First-principles data

Crystal & Space group & System & Theory & Result & expt. \\
\hline
PtTe & R3̄m & +2.4% [11̄00] uniaxial strain & N12-SX & density of states within about 0.2 eV of the Fermi level 0.375 states/eV per atom; mean Fermi velocity 9.457 10⁵ m/s & - \\
NbAsS & Immm & - & optB88-vdW & density of states within about 0.2 eV of the Fermi level 0.796 states/eV per atom & - \\
TaAu₃Zn₂ & P4/mmm & - & WC & density of states within about 0.2 eV of the Fermi level 0.354 states/eV per atom & - \\
LaZnSi & I4̄m2 & same cell size and shape as LaAuSi & vdW-DF2 & density of states within about 0.2 eV of the Fermi level 0.673 states/eV per atom & - \\
V2AlC & R-3m & - & HSE06 & density of states within about 0.2 eV of the Fermi level 0.650 states/eV per atom; mean Fermi velocity 3.209 10⁵ m/s & - \\
hexagonal MnCoGe & - & - & PBEsol & density of states within about 0.2 eV of the Fermi level 0.759 states/eV per atom; spin polarisation near the Fermi level -7.34 %; largest spin moment on one atom 2.451 μB & ordered moment 2.4 μB (hexagonal Ni2In-type, for Mn, NMR) \\
ScAu₂Cd & Fm3̄m & - & HSE12s & density of states within about 0.2 eV of the Fermi level 0.412 states/eV per atom; mean Fermi velocity 8.801 10⁵ m/s & - \\
MgPt₂In & P4/mmm & - & N12-SX & density of states within about 0.2 eV of the Fermi level 0.203 states/eV per atom & - \\
BaMgAg₂Zn & Imm2 & - & r²SCAN & density of states within about 0.2 eV of the Fermi level 0.438 states/eV per atom & - \\
Ti2RhCuAl2 & P-6m2 & - & optB88-vdW & density of states within about 0.2 eV of the Fermi level 0.799 states/eV per atom & - \\
VMoP₂ & P3̄m1 & - & SCAN+rVV10 & density of states within about 0.2 eV of the Fermi level 0.407 states/eV per atom; mean Fermi velocity 4.210 10⁵ m/s & - \\
Hf2SiO & P63/mmc & - & WC & density of states within about 0.2 eV of the Fermi level 0.287 states/eV per atom & - \\
TiPtNiZn & I4̄m2 & - & HISS+SOC & density of states within about 0.2 eV of the Fermi level 0.067 states/eV per atom & - \\
Ag₂CuAl & P4mm & - & r²SCAN+SOC & density of states within about 0.2 eV of the Fermi level 0.239 states/eV per atom; mean Fermi velocity 9.816 10⁵ m/s & - \\
La3FeIn & P4mm & - & HSE06 & density of states within about 0.2 eV of the Fermi level 0.643 states/eV per atom & - \\
Sr₃MgAg₂ & P4/mmm & - & LDA & density of states within about 0.2 eV of the Fermi level 0.920 states/eV per atom & - \\
Ga₂Sb & P6₃/mmc & +2.4% strain along the [0001] axis, no transverse cell relaxation & r²SCAN & density of states within about 0.2 eV of the Fermi level 0.372 states/eV per atom; uniaxial stress, positive in tension 1.780 GPa & - \\
Au₂Zn & Cmc2₁ & - & rVV10 & density of states within about 0.2 eV of the Fermi level 0.313 states/eV per atom & - \\
YPdP & P6₃/mmc & same cell size and shape as LaPdP & AM05 & density of states within about 0.2 eV of the Fermi level 0.409 states/eV per atom & - \\
Ti₂RhC & P6₃/mmc & - & PBEsol & density of states within about 0.2 eV of the Fermi level 0.522 states/eV per atom; shear modulus (Hill average) 84.06 GPa; Young's modulus (Hill average) 222.8 GPa; elastic constant C11 360.4 GPa; elastic constant C12 119.0 GPa; elastic constant C13 144.1 GPa & - \\
PdAgO₂ & Pmmm & (001)-plane biaxial strain: -1% & r²SCAN & density of states within about 0.2 eV of the Fermi level 0.418 states/eV per atom; mean Fermi velocity 3.327 10⁵ m/s; energy relative to the unstrained cell 1.359 meV/atom; mean in-plane stress, positive in tension -1.536 GPa & - \\
La₂PdCu₃ & Pmm2 & - & MS2 & density of states within about 0.2 eV of the Fermi level 0.656 states/eV per atom & - \\
MnIn & P6/mmm & - & LDA (VWN) & density of states within about 0.2 eV of the Fermi level 1.230 states/eV per atom; spin polarisation near the Fermi level -60.11 %; largest spin moment on one atom 3.065 μB & - \\
Zn₃PtGa₄ & P4/mmm & - & LDA & density of states within about 0.2 eV of the Fermi level 0.375 states/eV per atom & - \\